{"formula": "Mg4Ga2Al5", "sg": "P2/m", "xc": "r2SCAN meta-GGA", "unscreened intraband plasma energy [eV]": 7.58, "lowest principal unscreened plasma frequency [eV]": 7.22, "lowest volume plasmon energy E_p [eV]": 13.87, "−ε′/ε″ (633 nm)": 1.4, "solar absorptance α_s (opaque) [%]": 15, "T_lum (film thickness 10 nm) [%]": 13}
{"formula": "AuGeTe4", "sg": "C2/m", "xc": "r²SCAN+rVV10", "unscreened intraband plasma energy [eV]": 6.67, "lowest principal unscreened plasma frequency [eV]": 4.76, "lowest volume plasmon energy E_p [eV]": 16.65, "−ε′/ε″ (633 nm)": 1.6, "solar absorptance α_s (opaque) [%]": 20, "T_lum (film thickness 10 nm) [%]": 24}
{"formula": "MgYZn3", "sg": "Cmcm", "xc": "r2SCAN meta-GGA", "unscreened intraband plasma energy [eV]": 4.49, "lowest principal unscreened plasma frequency [eV]": 2.41, "lowest volume plasmon energy E_p [eV]": 12.74, "−ε′/ε″ (633 nm)": 0.66, "solar absorptance α_s (opaque) [%]": 32, "T_lum (film thickness 10 nm) [%]": 30}
{"formula": "MgPtRh", "sg": "Imma", "xc": "r2SCAN meta-GGA", "unscreened intraband plasma energy [eV]": 5.01, "lowest principal unscreened plasma frequency [eV]": 4.90, "−ε′/ε″ (633 nm)": 0.61, "solar absorptance α_s (opaque) [%]": 29, "T_lum (film thickness 10 nm) [%]": 21, "hyperbolic bandwidth [eV]": 0.00}
{"formula": "Ag2NSr5", "sg": "Fmmm", "xc": "r²SCAN+rVV10", "unscreened intraband plasma energy [eV]": 2.69, "lowest principal unscreened plasma frequency [eV]": 2.32, "lowest volume plasmon energy E_p [eV]": 4.32, "transparency bandwidth above the plasmon resonance [eV]": 0.00, "−ε′/ε″ (633 nm)": 0.39, "solar absorptance α_s (opaque) [%]": 50}
{"formula": "CoFe5Rh2", "sg": "I4/mmm", "xc": "r2SCAN meta-GGA", "unscreened intraband plasma energy [eV]": 4.62, "lowest principal unscreened plasma frequency [eV]": 4.55, "solar absorptance α_s (opaque) [%]": 39, "T_lum (film thickness 10 nm) [%]": 17, "hyperbolic bandwidth [eV]": 0.00, "average interband ε₂ between 800 and 2500 nm": 39}
{"formula": "C2NS2Sc6", "sg": "C2/m", "xc": "r2SCAN meta-GGA", "unscreened intraband plasma energy [eV]": 2.67, "lowest principal unscreened plasma frequency [eV]": 2.25, "lowest volume plasmon energy E_p [eV]": 12.51, "solar absorptance α_s (opaque) [%]": 64, "T_lum (film thickness 10 nm) [%]": 41, "hyperbolic bandwidth [eV]": 0.00}
{"formula": "ε-NbN", "sg": "P63/mmc", "xc": "r2SCAN meta-GGA", "unscreened intraband plasma energy [eV]": 5.50, "lowest principal unscreened plasma frequency [eV]": 5.32, "lowest volume plasmon energy E_p [eV]": 16.03, "−ε′/ε″ (633 nm)": 0.98, "solar absorptance α_s (opaque) [%]": 24, "T_lum (film thickness 10 nm) [%]": 21, "measured": "NbN (Fm-3m): plasma energy 7.17 eV (film, 295 K, Drude-Lorentz fit to published optical spectra)"}
{"formula": "AcAmN2", "sg": "R-3m", "xc": "r2SCAN meta-GGA", "unscreened intraband plasma energy [eV]": 2.48, "lowest principal unscreened plasma frequency [eV]": 1.54, "lowest volume plasmon energy E_p [eV]": 12.40, "solar absorptance α_s (opaque) [%]": 66, "T_lum (film thickness 10 nm) [%]": 48, "hyperbolic bandwidth [eV]": 0.00}
{"formula": "MgCuZn4", "sg": "Pmma", "xc": "r2SCAN meta-GGA", "unscreened intraband plasma energy [eV]": 7.23, "lowest principal unscreened plasma frequency [eV]": 6.97, "lowest volume plasmon energy E_p [eV]": 12.28, "−ε′/ε″ (633 nm)": 0.46, "solar absorptance α_s (opaque) [%]": 22, "T_lum (film thickness 10 nm) [%]": 13}
{"formula": "Co3LaNi2", "sg": "P6/mmm", "xc": "r2SCAN meta-GGA", "unscreened intraband plasma energy [eV]": 4.31, "lowest volume plasmon energy E_p [eV]": 9.16, "−ε′/ε″ (633 nm)": 0.18, "solar absorptance α_s (opaque) [%]": 39, "T_lum (film thickness 10 nm) [%]": 23, "hyperbolic bandwidth [eV]": 0.00}
{"formula": "Se6Ta2W", "sg": "C2/m", "xc": "r²SCAN+rVV10", "unscreened intraband plasma energy [eV]": 1.71, "lowest principal unscreened plasma frequency [eV]": 0.90, "lowest volume plasmon energy E_p [eV]": 21.16, "solar absorptance α_s (opaque) [%]": 63, "T_lum (film thickness 10 nm) [%]": 35, "hyperbolic bandwidth [eV]": 0.00}